Calculated properties

Q: What does PBE0 give for BaCa$_{2}$O$_{6}$Se (space group #148) (remark: without LO-TO splitting)?
A: The highest optical phonon frequency at Γ is 716 cm^-1.

Task: estimate the HSE06+D3(BJ) result for Al$_{4}$BrClI$_{2}$Se$_{4}$ (space group #1) (with the lattice vectors of Al$_{4}$Te$_{4}$BrClI$_{2}$) (remark: without LO-TO splitting).
Answer: highest optical phonon frequency at Γ 542 cm^-1

When unstrained N4Si3 (P63/m) is measured, the highest zone-centre phonon is 1047 cm⁻¹ (Raman).
Q: What does r2SCAN give for β-N$_{4}$Si$_{3}$ (+0.5% (0001) biaxial strain) (remark: without LO-TO splitting)?
A: The highest optical phonon frequency at Γ is 1060 cm^-1.

Task: estimate the PBEsol result for N$_{2}$SiZn (space group #166) (remark: without LO-TO splitting).
Answer: highest optical phonon frequency at Γ 722 cm^-1

Q: What does PET-OMat-S (machine-learned potential) give for BiCuSrTe$_{3}$ (space group #11) (remark: without LO-TO splitting)?
A: The highest optical phonon frequency at Γ is 158 cm^-1.

Q: What does r2SCAN give for C$_{4}$Ge$_{7}$Sn (space group #156) (uniaxial [11-20] strain of -0.5%) (remark: without LO-TO splitting)?
A: The highest optical phonon frequency at Γ is 675 cm^-1.

Task: estimate the PBEsol result for CrLu$_{2}$O$_{6}$ (space group #121) (remark: without LO-TO splitting).
Answer: highest optical phonon frequency at Γ 967 cm^-1

Q: What does SevenNet-l3i5 (machine-learned potential) give for MnPt$_{2}$Ti (space group #139) (remark: without LO-TO splitting)?
A: The highest optical phonon frequency at Γ is 240 cm^-1.

Task: estimate the PBEsol result for BaCoRhGe2 (space group I-4m2) (remark: without LO-TO splitting).
Answer: highest optical phonon frequency at Γ 289 cm^-1

Q: What does PBEsol give for LiNa$_{3}$Te$_{2}$ (space group #115) (remark: without LO-TO splitting)?
A: The highest optical phonon frequency at Γ is 259 cm^-1.

Task: estimate the HSE06 result for Li$_{3}$PSe$_{4}$ (space group #215) (remark: without LO-TO splitting).
Answer: highest optical phonon frequency at Γ 479 cm^-1

Q: What does PBEsol give for AgCu (space group P4/nmm) (remark: without LO-TO splitting)?
A: The highest optical phonon frequency at Γ is 222 cm^-1.